Computed values

At the PBEsol level, Mn2Fe3Pt3 (R3m) (remark: doubtful: the run may have ended in a false, metastable or unconverged electronic or spin state) shows a volume of 13.4 Å³/atom. According to PBEsol, CdFe3N4 (Pc, #7) has a volume of 10.4 Å³/atom. At the PET-MAD-S 1.6 (machine-learned potential) level, half-Heusler YNiSb ((001)-plane biaxial strain: -1.6%) shows a volume of 20.6 Å³/atom. When unstrained YNiSb (F-43m) is measured, the volume is 20.96 Å³/atom (diffraction). According to EAM (force field), MgAu5Ag2 (I4/mmm, #139) ((100)-plane biaxial strain: -0.75%) has a volume of 17.1 Å³/atom.